At the GGA-PBEsol level, NaMg5 (space group P-62m) shows an average DOS within approximately ±0.4 eV of the Fermi level of 0.418 states/eV per atom and a maximum zone-centre phonon frequency ω_max of the modelled cell of 239.1 1/cm.
At the GGA-PBE level, Ba (space group Im-3m) shows an average DOS within approximately ±0.4 eV of the Fermi level of 1.490 states/eV per atom.
According to PW91, LiMg2Ag3 (space group P-3m1) has an average DOS within approximately ±0.4 eV of the Fermi level of 0.301 states/eV per atom.
At the GGA-PBE level, Ir3Pd (space group Pm-3m) shows an average DOS within approximately ±0.4 eV of the Fermi level of 1.484 states/eV per atom, a maximum zone-centre phonon frequency ω_max of the modelled cell of 208.9 1/cm and a ΔE_mix vs. Fm-3m Pd and Fm-3m Ir of 182.0 meV/atom.
According to GGA-PBEsol, body-centered cubic elemental potassium has an average DOS within approximately ±0.4 eV of the Fermi level of 0.758 states/eV per atom, a Voigt–Reuss–Hill shear modulus of 1.31 GPa, a VRH Young's modulus of 3.52 GPa, an elastic modulus C11 of 4.22 GPa, an elastic modulus C12 of 3.52 GPa and an elastic modulus C44 of 2.88 GPa. Experiment gives K (Im-3m) a shear modulus of 1.3 GPa (bcc), a Young's modulus of 3.52 GPa, a C11 of 3.7 GPa (300 K), a C12 of 3.15 GPa (bcc, single crystal, 295 K) and a C44 of 1.9 GPa (bcc, 298 K).
At the GGA-PBE level, NbV2B6 (space group R-3m) shows an average DOS within approximately ±0.4 eV of the Fermi level of 0.439 states/eV per atom and a mixing energy relative to NbB2 and VB2 in the P6/mmm structure of 32.77 meV/atom.
According to LAK, MgCd5 (space group P-62m) has an average DOS within approximately ±0.4 eV of the Fermi level of 0.234 states/eV per atom.
At the LAK level, CdPb (space group P4/mmm) shows an average DOS within approximately ±0.4 eV of the Fermi level of 0.386 states/eV per atom.
According to GGA-PBE, ordered Zr0.25Ti0.75C (space group Pm-3m) has an average DOS within approximately ±0.4 eV of the Fermi level of 0.166 states/eV per atom and a mixing energy relative to ZrC and TiC in the Fm-3m structure of 77.33 meV/atom.
At the LAK level, Ni3RhAl4 (space group Im-3m) shows an average DOS within approximately ±0.4 eV of the Fermi level of 0.516 states/eV per atom and a mixing energy relative to NiAl and RhAl in the Pm-3m structure of 37.03 meV/atom.
According to GGA-PBEsol, PtTe (space group P42/mmc) has an average DOS within approximately ±0.4 eV of the Fermi level of 0.188 states/eV per atom, a Voigt–Reuss–Hill shear modulus of 15.55 GPa, a VRH Young's modulus of 44.27 GPa, an elastic modulus C11 of 139.2 GPa, an elastic modulus C12 of 35.89 GPa and an elastic modulus C13 of 98.97 GPa.
According to GGA-PBE, Ti2CN (space group P4/mmm) (1 + 1 superlattice) has an average DOS within approximately ±0.4 eV of the Fermi level of 0.314 states/eV per atom.